Computed values

compound & space group & system & lab value & method & remark & result \\
\hline
distrontium stannate & #138 & - & Sr2SnO4 (Cmce): optical gap = 4.6 eV (roughly, at an unstated temperature, by optical absorption) & HSE06 & - & calculated largest energy gap near the Fermi level 4.610 eV; calculated HOMO-LUMO gap 4.610 eV \\
MgGaAlSe2Te2 & #1 & antimony atom occupying a selenium lattice site (site 1 of 2), 1 out of 10 & - & r2SCAN & - & calculated largest energy gap near the Fermi level 0.876 eV; calculated HOMO-LUMO gap 0.876 eV \\
MgCdZn2Te4 & R3m & - & - & evGW@r2SCAN & - & calculated largest energy gap near the Fermi level 2.238 eV; calculated HOMO-LUMO gap 2.238 eV \\
CdBiS2Cl & #12 & iodine atom occupying a chlorine lattice site, 1 out of 6 & - & GW (G0W0 from r2SCAN) & - & calculated largest energy gap near the Fermi level 2.738 eV; calculated HOMO-LUMO gap 2.738 eV \\
cubic trizirconium tetranitride & - & rhodium atom occupying a zirconium lattice site, 8.33% Rh doping & undoped Zr3N4 (cubic (c-Zr3N4), I-43d): band gap = 1.6 eV & r2SCAN & - & calculated largest energy gap near the Fermi level 0.785 eV; calculated HOMO-LUMO gap 0.000 eV \\
MgSn2O3 & #59 & neutral tin monovacancy, 24-atom supercell & - & DD-r2SCANH & doubtful & calculated largest energy gap near the Fermi level 0.456 eV; calculated HOMO-LUMO gap 0.456 eV \\
silicon(IV) oxide & #1 & - & SiO2 (quartz, P3121): band gap = 9.0 eV (approximate) & DD-PBE0 & - & calculated largest energy gap near the Fermi level 10.98 eV; calculated HOMO-LUMO gap 10.98 eV \\
orthorhombic lanthanum orthotantalate & - & bromine atom occupying an oxygen lattice site (site 3 of 4), 1 out of 16 & - & LDA & - & calculated largest energy gap near the Fermi level 2.882 eV; calculated HOMO-LUMO gap 0.000 eV \\
ScGaO3 & #146 & tin atom occupying a scandium lattice site (site 1 of 2), 1 out of 8 & - & HSE06 & - & calculated largest energy gap near the Fermi level 3.264 eV; calculated HOMO-LUMO gap 1.173 eV; net magnetic moment of the simulation cell (spin only) 1 μ_B; largest on-site spin moment 0.187 μ_B \\
SrLa2ZrO6 & #146 & nitrogen atom occupying an oxygen lattice site (next to 1 Zr), 16.7% N doping & - & PBE0 & doubtful & calculated largest energy gap near the Fermi level 2.762 eV \\
Bi2Sb2S3Te3 & - & zirconium atom occupying a bismuth lattice site in a sheet, 1 out of 4 & - & HSE06 & - & calculated largest energy gap near the Fermi level 0.620 eV; calculated HOMO-LUMO gap 0.000 eV \\
Ca2MgSi2O7 & P-421m & - & optical gap = 7.0 eV (roughly, between 10 K and room temperature, from the excitation spectra of Eu²⁺) & DD-PBE0 & - & calculated largest energy gap near the Fermi level 8.125 eV; calculated HOMO-LUMO gap 8.125 eV \\
Sc2InN3 & #10 & mercury atom occupying an indium lattice site, 1 out of 4 & - & HSE06 & - & calculated largest energy gap near the Fermi level 0.863 eV; calculated HOMO-LUMO gap 0.000 eV; net magnetic moment of the simulation cell (spin only) 1 μ_B; largest on-site spin moment 0.254 μ_B \\
lutetium vanadate & #15 & iridium atom occupying a lutetium lattice site, 1 out of 4 & undoped LuVO4 (I41/amd): band gap = 3.79 eV (normal-incidence reflectance maximum) & HSE12s & - & calculated largest energy gap near the Fermi level 2.984 eV; calculated HOMO-LUMO gap 2.984 eV \\
PrSF & #129 & oxygen atom occupying a fluorine lattice site, 25% O doping & undoped PrSF (tetragonal, PbFCl type, P4/nmm): optical gap = 2.6 eV (diffuse reflectance) & HSE06 & - & calculated largest energy gap near the Fermi level 1.740 eV; calculated HOMO-LUMO gap 0.000 eV \\
2H ε-gallium monoselenide & - & iridium atom occupying a selenium lattice site (site 2 of 2), 6.25% Ir doping & undoped GaSe (epsilon (2H) layered polytype, P-6m2): band gap = 1.95 eV (optical absorption) & vdW-DF3-opt2 & - & calculated largest energy gap near the Fermi level 0.565 eV; calculated HOMO-LUMO gap 0.000 eV \\
MgHg4Te5 & #160 & - & - & B1WC & - & calculated largest energy gap near the Fermi level 0.300 eV; calculated HOMO-LUMO gap 0.300 eV \\
Hg3ZnSe2Te2 & #6 & sulfur atom occupying a tellurium lattice site (next to 4 Hg), 1 out of 8 & - & B3LYP & doubtful & calculated largest energy gap near the Fermi level 0.485 eV; calculated HOMO-LUMO gap 0.485 eV \\
thortveitite-type YPS & - & bromine atom occupying an oxygen lattice site (site 1 of 3), 1 out of 21 & - & HSE06 & - & calculated largest energy gap near the Fermi level 4.683 eV; calculated HOMO-LUMO gap 0.781 eV; net magnetic moment of the simulation cell (spin only) 1 μ_B; largest on-site spin moment 0.062 μ_B \\
Cs5HF4 & I4/m & neutral Cs interstitial, 30-atom cell & - & HSE06 & - & calculated largest energy gap near the Fermi level 3.611 eV; calculated HOMO-LUMO gap 0.522 eV; net magnetic moment of the simulation cell (spin only) 1 μ_B; largest on-site spin moment 0.038 μ_B \\
Mg2SiTe4 & I-42m & neutral Mg vacancy, 56-atom cell & - & TASK & - & calculated largest energy gap near the Fermi level 2.422 eV; calculated HOMO-LUMO gap 0.000 eV \\
Rb3KH4 & #221 & neutral hydrogen monovacancy (next to 6 Rb), 32-atom supercell & - & DD-r2SCANH & - & calculated largest energy gap near the Fermi level 3.079 eV; calculated HOMO-LUMO gap 2.247 eV; net magnetic moment of the simulation cell (spin only) 1 μ_B; largest on-site spin moment 0.017 μ_B \\
Cs2Sn2Cl5I & #38 & tellurium atom occupying a chlorine lattice site (site 1 of 3), 1 out of 20 & - & HSE06 & doubtful & calculated largest energy gap near the Fermi level 1.052 eV \\
MgPb4S4Se & #12 & - & - & HSE06 & - & calculated largest energy gap near the Fermi level 1.103 eV; calculated HOMO-LUMO gap 1.103 eV \\